DFT results

We ran DFT (PBEsol) on NiAl intermetallic [No. 63] and found that its mean atomic volume is 12.2 A^3/atom. Measurements on NiAl (Pm-3m) find a volume of 11.96 Å³/atom (diffraction).
We ran DFT-LDA on KI [Pm-3m] (+1.6% biaxial strain in the (110) plane) and found that its mean atomic volume is 36.1 A^3/atom. Measurements on unstrained KI (Fm-3m) find a volume of 43.78 Å³/atom (diffraction).
We ran r²SCAN+rVV10 on Ga3N2Sb [No. 156] and found that its mean atomic volume is 16.5 A^3/atom.
When the manganese oxide MnO2 [No. 102] is calculated with DFT (PBE), the mean atomic volume is 9.5 A^3/atom. As measured, MnO2 (P42/mnm) has a volume of 9.25 Å³/atom (diffraction).
When the tantalum zirconium carbide Ta2ZrC3 [No. 71] is calculated with DFT (PBEsol), the mean atomic volume is 11.5 A^3/atom.
We ran DFT-LDA on the yttrium lead tantalum oxide YPb2TaO6 [No. 123] (at 12 gigapascals) and found that its mean atomic volume is 13.3 A^3/atom.
We ran WC on the strontium silicide SrSi2 [No. 213] and found that its mean atomic volume is 22.9 A^3/atom. Measurements on it find a volume of 23.26 Å³/atom (diffraction).
We ran GFN1-xTB (tight binding) on the iridium nickel silicide IrNi3Si4 [No. 6] (biaxial ε∥ = -1%, (100) plane) (remark: doubtful: it relaxed to a cell whose proportions differ from the given one's by over 8%) and found that its mean atomic volume is 14.1 A^3/atom.
When Si2N2O [No. 36] is calculated with SevenNet-0+D3(BJ) (machine-learned potential), the mean atomic volume is 11.9 A^3/atom. In the lab, it shows a volume of 11.70 Å³/atom (diffraction).
We ran r2SCAN meta-GGA on the niobium molybdenum nitride NbMo2N3 [No. 187] (biaxial ε∥ = -0.5%, (10-10) plane) and found that its mean atomic volume is 10.2 A^3/atom.
We ran DFT (PBEsol) on olivine Mg2SiO4 (at 6 gigapascals) and found that its mean atomic volume is 9.9 A^3/atom. When Mg2SiO4 (Pnma) at ambient pressure is measured, the volume is 10.37 Å³/atom (295 K, diffraction).
When Mg4VN4 [P-43m] (+2.4% biaxial strain in the (110) plane) is calculated with PET-OMat-S (machine-learned potential), the mean atomic volume is 12.8 A^3/atom.
We ran RPBE on ordered Na0.5Li0.5Ba3N [No. 187] and found that its mean atomic volume is 41.5 A^3/atom.
When GaGeSbS4 [No. 119] is calculated with DFT-LDA, the mean atomic volume is 19.9 A^3/atom.
When the magnesium vanadium rhodium oxide Mg3VRhO6 [No. 167] is calculated with PBE+U, the mean atomic volume is 11.6 A^3/atom.
When ordered SnS0.5Te0.5 [No. 8] (-1% [100] uniaxial strain) is calculated with PET-MAD-S 1.6 (machine-learned potential), the mean atomic volume is 29.2 A^3/atom.
We ran DFT (PBEsol) on ordered InCl0.75Br0.25 [No. 123] (at 4.5 gigapascals) and found that its mean atomic volume is 23.8 A^3/atom.
When ScFe3Mn3Sn6 [P6mm] (+0.75% biaxial strain in the (0001) plane) is calculated with SevenNet-0 (machine-learned potential), the mean atomic volume is 17.7 A^3/atom.
We ran r2SCAN meta-GGA on Au4Cu2Pd3Sn3 intermetallic [No. 156] and found that its mean atomic volume is 19.5 A^3/atom.
We ran CHGNet 0.3.0 (machine-learned potential) on the strontium zirconium ruthenium oxide Sr2ZrRuO6 [No. 38] (at 2 gigapascals) and found that its mean atomic volume is 13.5 A^3/atom.
We ran MACE-MPA-0 (machine-learned potential) on the lead zinc selenide PbZn4Se5 [No. 139] (at 4.5 gigapascals) and found that its mean atomic volume is 20.4 A^3/atom.
When alpha-NaS [P-62m] is calculated with PET-OMAD-S+D3(BJ) (machine-learned potential), the mean atomic volume is 20.8 A^3/atom. In the lab, NaS (R-3m) shows a volume of 26.23 Å³/atom (diffraction).
We ran DFT (PBEsol) on FeTeSe [No. 31] (-0.75% [010] uniaxial strain) and found that its mean atomic volume is 18.0 A^3/atom.
We ran rVV10 on SbOBr3 [C2/m] and found that its mean atomic volume is 25.7 A^3/atom.
We ran r2SCAN meta-GGA on NiAg2In intermetallic [No. 156] and found that its mean atomic volume is 17.0 A^3/atom.
When YCd3 intermetallic [No. 225] (at 1 gigapascals) is calculated with PET-OMat-S (machine-learned potential), the mean atomic volume is 22.9 A^3/atom. In experiments on YCd3 (Fm-3m) at ambient pressure, the volume is 25.45 Å³/atom (diffraction).
We ran r²SCAN+rVV10 on cubic ZrO2 [No. 225] and found that its mean atomic volume is 10.9 A^3/atom. Experiment gives it a volume of 10.99 Å³/atom (diffraction).
When Mg2CdZnO4 [P3m1] (at 3 GPa) is calculated with DFT-LDA, the mean atomic volume is 12.2 A^3/atom.
We ran WC on Ga2PN [P-4m2] (at 2 GPa) and found that its mean atomic volume is 15.4 A^3/atom.
We ran SevenNet-0 (machine-learned potential) on the barium calcium lead oxide BaCa2PbO [No. 123] (biaxial ε∥ = -0.5%, (100) plane) and found that its mean atomic volume is 27.6 A^3/atom.
When the tantalum tungsten carbide Ta3WC4 [No. 12] (C2/m-type order, 46% pairs of dissimilar atoms) is calculated with DFT (PBE), the mean atomic volume is 10.9 A^3/atom.
We ran MACE-MPA-0 (machine-learned potential) on Sn5Ge11 [Pmm2] and found that its mean atomic volume is 26.7 A^3/atom.